With PBEsol+DMFT, we obtain for CoSnGe (No. 216) a largest lasting moment of a d shell in the paramagnet of 0.098 μB, a largest instantaneous moment of a d shell of 1.331 μB and a mass enhancement of the quasiparticles of 1.217. With MEAM (force field), we obtain for B2 CuPd (No. 221) (external pressure of 8 GPa) (remark: without LO-TO splitting) a top optical phonon of 196 cm-1. With SevenNet-l3i5+D3(BJ) (machine-learned potential), we obtain for Sr4CdS5 (I4/mmm) a volume of 25.6 Å³/atom. With HSE06, we obtain for β-elemental tin (No. 141) (under uniaxial strain of -3% in the [110] direction) a density of states within about 0.2 eV of the Fermi level of 0.412 states/eV per atom and a mean Fermi velocity of 14.20 10⁵ m/s. Calculations on K2LaYTe4 (P2/m) with PBEsol (remark: doubtful) yield a mean electron mass of 0.49 m_e. With MS-B86bl, we obtain for Sc3BC3 (P4/mmm) a density of states within about 0.2 eV of the Fermi level of 0.284 states/eV per atom. With PBEsol, we obtain for RhScLaSi2 (No. 119) a density of states within about 0.2 eV of the Fermi level of 0.479 states/eV per atom, a shear modulus (Hill average) of 40.85 GPa, a Young's modulus (Hill average) of 109.6 GPa, an elastic constant C11 of 145.8 GPa, an elastic constant C12 of 124.7 GPa and an elastic constant C13 of 77.23 GPa. With TASK, we obtain for InB3N4 (No. 215) (+1% isotropic strain within the (111) plane) a calculated band gap of 4.39 eV. With rVV10, we obtain for Sn3S2Se2Te2 (No. 156) a density of states within about 0.2 eV of the Fermi level of 0.360 states/eV per atom. Calculations on Al2PtNi (No. 225) with r2SCAN yield a density of 9.707 g/cm³, a mean distance to the nearest neighbour of 2.576 Å, a lattice constant a of 5.949 Å and a mean distance from the Pt site to its 8 nearest neighbours of 2.576 Å. With r2SCAN, we obtain for PtLaGe2Si (No. 107) a lattice constant a of 4.486 Å, a lattice constant c of 9.732 Å, a density of 8.603 g/cm³ and a mean distance to the nearest neighbour of 2.600 Å. Calculations on Li2NaN9 (No. 12) with PBEsol yield a volume of 11.9 Å³/atom. Calculations on ordered MoGe0.5Si1.5 (No. 38) with r2SCAN yield a density of states within about 0.2 eV of the Fermi level of 0.074 states/eV per atom, a Drude plasma energy (mean over directions) of 2.225 eV and a resistivity times mean free path, ρλ (mean over directions) of 61.78 10⁻¹⁶ Ω m². Calculations on A15 SnMo3 (No. 223) (+1.6% biaxial strain in (110), no Poisson relaxation) with r2SCAN+SOC yield a calculated band gap of 0.00 eV. Calculations on Sn2Pd (No. 225) with LDA yield an elastic constant C44 of 21.37 GPa, a Poisson's ratio (Hill average) of 0.393, a longitudinal speed of sound in a polycrystal of 3.876 km/s, a transverse speed of sound in a polycrystal of 1.628 km/s and an elastic Debye temperature of 196.5 K. In the lab, Sn2Pd (tetragonal, I41/acd) shows a Debye temperature of 172.2 K (calorimetric, low-temperature heat capacity). Calculations on Li3Hg2In3Te8 (P-4) with LDA yield a hole mass (harmonic mean over directions) of 0.236 m_e. Calculations on GaIn3P3Sb (No. 25) with PET-OMAD-S (machine-learned potential) yield a lowest optical phonon at the zone centre (negative if imaginary) of 42.27 cm⁻¹, a mean lattice thermal conductivity at 300 K of 10.76 W/(m K) and a mean lattice thermal conductivity at 300 K with a single isotope of each element of 10.86 W/(m K). Calculations on AgGa2Ge (P4/mmm) with r2SCAN (remark: doubtful: it relaxed to a cell whose proportions differ from the given one's by over 8%) yield an elastic Debye temperature of 100.3 K. With MS-B86bl, we obtain for Ga2Al2AsSb3 (R3m) an energy of formation of -0.19 eV/atom. With PBEsol, we obtain for ZnPtSr2 (No. 160) (remark: without LO-TO splitting) a top optical phonon of 194 cm-1. With PBEsol, we obtain for TaV3C4 (Pm-3m) a volume of 9.4 Å³/atom. With r2SCAN, we obtain for Ti2VC3 (Immm) a density of states within about 0.2 eV of the Fermi level of 0.321 states/eV per atom, a Drude plasma energy (mean over directions) of 4.722 eV and a resistivity times mean free path, ρλ (mean over directions) of 11.55 10⁻¹⁶ Ω m². With PBEsol, we obtain for IrCo3La4Ge4 (No. 121) an energy of formation of -0.68 eV/atom. Calculations on GaSc2N3 (No. 71) with SG4 yield a volume of 10.7 Å³/atom.